First-principles data

Experimentally, unstrained MgTe (β, wurtzite, P63mc) has a static permittivity of 6.1. Calculations on wurtzite magnesium telluride (No. 186) (under uniaxial strain of +3% in the [1$\bar{1}$00] direction) with PBEsol yield an ε(0) of 8.0.
With PBE+D3, we obtain for Al$_6$As$_2$PSb$_3$ (No. 157) (remark: doubtful: it includes the strain energy of another functional's geometry) a formation energy per atom of -0.28 eV atom⁻¹.
Calculations on BaHgSe2 (R-3m) with SevenNet-l3i5 (machine-learned potential) yield a G$_{VRH}$ of 1.70 GPa, an E$_{VRH}$ of 4.95 GPa, an elastic stiffness constant C$_{11}$ of 17.71 GPa, an elastic stiffness constant C$_{12}$ of 15.27 GPa, an elastic stiffness constant C$_{13}$ of 21.07 GPa and an elastic stiffness constant C$_{33}$ of 49.33 GPa.
Calculations on CSi$_3$ (No. 156) with MACE-MPA-0 (machine-learned potential) yield a volume per atom of 14.6 Å³ per atom.
With PET-MAD-S 1.6 (machine-learned potential), we obtain for HfMoCSi (No. 160) a formation energy per atom of -0.47 eV atom⁻¹.
Calculations on Sn$_6$S$_5$Se (No. 10) with SevenNet-0 (machine-learned potential) yield a formation energy per atom of -0.41 eV atom⁻¹.
With PET-OMat-S (machine-learned potential), we obtain for Mg$_6$SnAs (No. 38) a formation energy per atom of -0.11 eV atom⁻¹.
Calculations on ZnHgS$_2$ (No. 156) with PBE yield a lowest optical-branch frequency at the BZ center (negative for an imaginary mode) of 38.55 cm^-1.
As measured, NbN (phase not stated) has a formation enthalpy of -235.9 kJ/mol (298 K). With RPBE, we obtain for zinc-blende niobium(III) nitride (No. 216) a formation energy per atom of -0.78 eV atom⁻¹.
With GFN1-xTB (tight binding), we obtain for a 2D sheet of tungsten(IV) sulfide (+1% in-plane biaxial strain) an energy relative to the unstrained structure of 2.538 meV atom⁻¹ and an average in-plane stress (tensile positive) of 1.340 N/m.
Measurements on unstrained Ni4B3 (Pnma) find a volume of 8.36 Å³/atom (diffraction). Calculations on Ni4B3 (Pnma) (-0.8% biaxial strain in the (010) plane) with PET-OMAD-S (machine-learned potential) yield a volume per atom of 8.1 Å³ per atom.
Calculations on Ga3AlP4 (Amm2) (+1% biaxial strain in the (001) plane) with PBE yield a longest Al bond length in the first coordination shell of 2.389 Å and an ε$_{zz}$ (z normal to the (001) plane) of -0.870 %.